DFT results

* Ba2MnO3 (P-3m1), pressure: 8 GPa: PBEsol+SOC largest spin moment on one atom 4.409 μB, largest orbital moment on one atom, in size 0.001 μB
* Gd2MoO6 (I-42m), pressure: 4 GPa: DFT-HSE06 largest spin moment on one atom 6.843 μB
* ErCuO3 (R-3c): M06-SX (remark: not the ground state) largest spin moment on one atom 3.036 μB
* MnMoO4 (P4/nbm): vdW-DF2 (remark: not the ground state) largest spin moment on one atom 4.462 μB
* FeOI (P2/c): optB88-vdW largest spin moment on one atom 3.538 μB
* KMnVF6 (P312), -3% biaxial strain in the (0001) plane, other dimensions held: DFT-PBEsol largest spin moment on one atom 4.504 μB, energy relative to the unstrained cell 10.29 meV/atom, mean in-plane stress, positive in tension -3.545 GPa
* MgMn4Se2Te3 (I-4m2), opposite spins on successive (100) layers: DFT-r2SCAN largest spin moment on one atom 4.390 μB, energy relative to the ferromagnetic start -89.03 meV per Mn atom
* Fe2Pt3Pd2 (C2/m), spins parallel: AM05 largest spin moment on one atom 2.962 μB
* Ba4NiAsO8 (Cmmm): DFT-r2SCAN largest spin moment on one atom 1.013 μB
* SrMnSb2 (P4/nmm): DFT-PBEsol largest spin moment on one atom 3.543 μB; vs observed: SrMnSb2 (orthorhombic Pnma): ordered moment = 4 μB (single crystal, for Mn, 80 K, single-crystal neutron diffraction)
* LiVBr4 (P2/m), spin-parallel state: DFT-HSE06 largest spin moment on one atom 1.869 μB
* Sr2CaCoS6 (P21/c): DFT-HSE06 (remark: doubtful: the run may have ended in a false, metastable or unconverged electronic or spin state) largest spin moment on one atom 0.212 μB
* Na3Mn2BiO6 (C2), +1.5% biaxial strain in the (001) plane: EV93 largest spin moment on one atom 3.594 μB
* NdPd2Sn2 (I4/mmm), -3% uniaxial strain parallel to [100]: DFT-PBEsol largest spin moment on one atom 3.182 μB, energy relative to the unstrained cell 1.776 meV/atom, uniaxial stress, positive in tension -1.080 GPa
* Sr2FeMoO6 (I4/mmm): DFT-HSE06 (remark: doubtful) largest spin moment on one atom 4.072 μB
* Pr2O2S (P-3m1), biaxial ε∥ = +1.5%, (11-20) plane: DFT-r2SCAN largest spin moment on one atom 1.836 μB
* C10H12Br2CuN4O2 (P-1): optB86b-vdW largest spin moment on one atom 0.461 μB
* cubic Mn3B7O13Br, ↑↑↓ spin order: PBEsol+U largest spin moment on one atom 4.163 μB, energy relative to the parallel start -0.685 meV per Mn atom
* MnPd7 (I4/mmm): mBEEF largest spin moment on one atom 4.252 μB
* ZnCuMo2O8 (P-1): r²SCAN0 largest spin moment on one atom 0.782 μB
* K2MnGeF6 (R-3), 120° spiral magnetic order: DFT (LDA) largest spin moment on one atom 4.081 μB, energy relative to the parallel start -5.641 meV per Mn atom
* MnS (P63mc): HSE12s (remark: not the ground state) largest spin moment on one atom 4.603 μB; vs observed: ordered moment = 5 μB (wurtzite, for Mn)
* SrNiFeF7 (C2): PBE+U largest spin moment on one atom 4.410 μB
* TiRhCoGe (R3m), +1.6% biaxial (0001) strain at constant perpendicular cell length: DFT-r2SCAN largest spin moment on one atom 1.604 μB
* Rb2PuO2Cl4 (C2/m), biaxial ε∥ = +2.4%, (001) plane: DFT-HSE06 largest spin moment on one atom 2.249 μB
* NaTbS2 (R-3m): DFT-PBEsol largest spin moment on one atom 5.774 μB
* Sc4CoCu3 (P4/mmm), biaxial ε∥ = -3.6%, (001) plane: DFT (LDA) (remark: doubtful) largest spin moment on one atom 0.209 μB, energy relative to the unstrained cell 16.37 meV/atom
* K2Pd2CoS4 (Fmmm), opposite spins on successive (100) layers: DFT-HSE06 largest spin moment on one atom 1.066 μB
* Cr2AgS4 (Fd-3m), up-up-down-down spin configuration: DFT-HSE06 largest spin moment on one atom 2.909 μB
* Mn5Pt (Cmmm), [001], [100] shear strain component = +1.12%: DFT-PBEsol (remark: doubtful: the result may have an error that comes from the set-up or the analysis) largest spin moment on one atom 2.523 μB
* CrTe5 (Cmcm): M06-SX largest spin moment on one atom 3.538 μB
* MgLa2VO6 (R-3): DFT-HSE06 largest spin moment on one atom 0.942 μB